SevenNet-l3i5 (machine-learned potential) run on VTaO4 (I-4m2) finished: bulk modulus = 146 GPa
PBE0 run on sodium palladium carbide Na2PdC2 (P-3m1) finished: calculated widest gap near the Fermi level = 2.173 eV, calculated gap between filled and empty levels = 2.173 eV; vs lab value: smallest direct gap = 2.09 eV (powder, diffuse reflectance)